When In4PAs3 (Pmn21, #31) is calculated with OFR2 (remark: doubtful: it includes the strain energy of another functional's geometry), the formation energy per atom is -0.31 eV/atom.

When a germanium-for-arsenic substitution in La2Ir4AsP3 (P-4m2, #115) (1 out of 4) is calculated with vdW-DF (remark: doubtful: it includes the strain energy of another functional's geometry), the substitution energy is -0.12 eV.

When a chlorine-for-selenium substitution in CsGaSe2 (C2/c, #15) (1 out of 16) is calculated with DFT-r2SCAN, the net magnetic moment of the simulation cell (spin only) is 1 Bohr magnetons and the largest atomic spin magnetic moment is 0.254 Bohr magnetons.

Experimentally, NiSe (P63/mmc) has a volume of 15.55 Å³/atom (diffraction). When NiSe (nickel selenide) (P63/m, #176) is calculated with MACE-MPA-0 (machine-learned potential), the mean atomic volume is 21.1 Å^3/atom.

We ran r2SCAN+SOC on a TiRuRhZn(110) slab (F-43m, #216) (8.5-Å-thick slab) and found that its surface energy σ is 2.17 J/m^2.

When Pd substituting for Pt in RhPt3 (Pm-3m) (3.7% Pd) is calculated with DFT-HSE06, the near-Fermi-level density of states (DOS, window half-width ≈ 0.4 eV) is 1.236 states/eV per atom.

We ran DFT (LDA) on Ti substituting for Cr (site 2 of 2) in WMo2CrN4 (P3m1) (25% Ti) and found that its near-Fermi-level density of states (DOS, window half-width ≈ 0.4 eV) is 0.487 states/eV per atom.

We ran r2SCAN+SOC on a lead-for-germanium substitution in rhombohedral germanium telluride (1 out of 27) (remark: doubtful: it includes the strain energy of another functional's geometry) and found that its substitution energy is -0.57 eV.

We ran DFT (LDA) on Mg2Au (Pnma, #62) and found that its near-Fermi-level density of states (DOS, window half-width ≈ 0.4 eV) is 0.333 states/eV per atom.

We ran DFT-PBEsol on LaCu3P2 (C2/m) and found that its formation energy per atom is -0.66 eV/atom.

We ran PET-OMAD-S (machine-learned potential) on a BiAs3Se6(010) slab (P21/m, #11) (7.7-Å-thick slab) and found that its surface energy σ is 0.29 J/m^2.

We ran DFT-HSE06 on a Ca2CdAs2(110) slab (Cmc21, #36) (12.4-Å-thick slab) and found that its surface energy σ is 0.95 J/m^2.